First-principles data

r2SCANh gives rhombohedral GeTe an isotropic shear modulus of 23.7 GPa, an isotropic Young's modulus of 56.8 GPa, an isotropic Poisson's ratio of 0.200, an elastic constant C11 of 91.8 GPa, an elastic constant C12 of 20.7 GPa and an elastic constant C13 of 18.4 GPa. When GeTe (R3m) is measured, the shear modulus is 23.4 GPa (ultrasonic pulse-echo time of flight), the Young's modulus is 58.5 GPa (rhombohedral, ceramic, 300 K, derived from ultrasonic sound velocities) and the Poisson's ratio is 0.27 (resonant ultrasound spectroscopy at room temperature).
rVV10 gives MgCu2 (space group Fd-3m) an isotropic shear modulus of 35.6 GPa, an isotropic Young's modulus of 94.5 GPa, an isotropic Poisson's ratio of 0.326, an elastic constant C11 of 126 GPa, an elastic constant C12 of 72.8 GPa and an elastic constant C13 of 72.8 GPa. Measurements on it find a shear modulus of 36 GPa (Voigt average from measured stiffnesses), a C11 of 125 GPa and a C12 of 71.7 GPa.
LAK gives LiH (space group No. 225) an isotropic shear modulus of 43.0 GPa, an isotropic Young's modulus of 91.3 GPa, an isotropic Poisson's ratio of 0.0607, an elastic constant C11 of 77.0 GPa, an elastic constant C12 of 13.5 GPa and an elastic constant C13 of 13.5 GPa. In the lab, it shows a shear modulus of 35.6 GPa (polycrystal, 298 K, 7Li isotope, ultrasound), a Young's modulus of 79.3 GPa (polycrystal, 298 K, 7Li isotope, Voigt average of single-crystal constants, ultrasound), a Poisson's ratio of 0.086 (polycrystal, 298 K, 6Li isotope, ultrasound), a C11 of 66.33 GPa (single crystal, 298 K, natural Li isotopes, adiabatic) and a C12 of 14.93 GPa (B1, single crystal, 298 K).
rVV10 gives rock-salt YS an isotropic shear modulus of 42.0 GPa, an isotropic Young's modulus of 110 GPa, an isotropic Poisson's ratio of 0.305, an elastic constant C12 of 27.3 GPa and an elastic constant C13 of 27.3 GPa. In experiments on YS (Fm-3m), the shear modulus is 48.9 GPa (from the elastic constants, on a single crystal), the Young's modulus is 125.5 GPa (single crystal, isotropic average of ultrasonic single-crystal elastic constants), the Poisson's ratio is 0.284 (NaCl type, polycrystal) and the C12 is 20 GPa.
vdW-DF2 predicts that K (space group No. 229) has an isotropic shear modulus of 1.17 GPa, an isotropic Young's modulus of 3.19 GPa, an isotropic Poisson's ratio of 0.367, an elastic constant C11 of 4.4 GPa, an elastic constant C12 of 3.8 GPa and an elastic constant C13 of 3.8 GPa. As measured, it has a shear modulus of 1.3 GPa (bcc), a Young's modulus of 3.4 GPa, a Poisson's ratio of 0.381 (Voigt-Reuss-Hill average of measured elastic constants), a C11 of 3.72 GPa (295 K) and a C12 of 3.14 GPa (A2, single crystal, 298 K, adiabatic).
SCAN gives rock-salt LiCl an isotropic shear modulus of 24.3 GPa, an isotropic Young's modulus of 59.3 GPa, an isotropic Poisson's ratio of 0.222, an elastic constant C11 of 62.1 GPa, an elastic constant C12 of 22.3 GPa and an elastic constant C13 of 22.3 GPa. In experiments on it, the shear modulus is 19.23 GPa (rock salt, 295 K, Hill average of single-crystal constants, ultrasonic pulse), the Young's modulus is 47.97 GPa (NaCl structure, polycrystal, 298 K, Voigt-Reuss-Hill average of single-crystal constants, from single-crystal elastic constants), the Poisson's ratio is 0.245 (298 K), the C11 is 49.27 GPa (single crystal, 300 K) and the C12 is 22.8 GPa (single crystal, 300 K).
vdW-DF3-opt2 predicts that B1 YSb has an isotropic shear modulus of 38.5 GPa, an isotropic Young's modulus of 96.2 GPa, an isotropic Poisson's ratio of 0.250, an elastic constant C12 of 15.9 GPa and an elastic constant C13 of 15.9 GPa.
LAK gives Na (space group No. 229) an isotropic shear modulus of 2.98 GPa, an isotropic Young's modulus of 7.96 GPa, an isotropic Poisson's ratio of 0.335, an elastic constant C12 of 7.5 GPa and an elastic constant C13 of 7.5 GPa. Experiment gives it a shear modulus of 2.52 GPa (bcc), a Young's modulus of 6.8 GPa (bcc, 298 K), a Poisson's ratio of 0.32 (polycrystal) and a C12 of 6.33 GPa (single crystal, 298 K).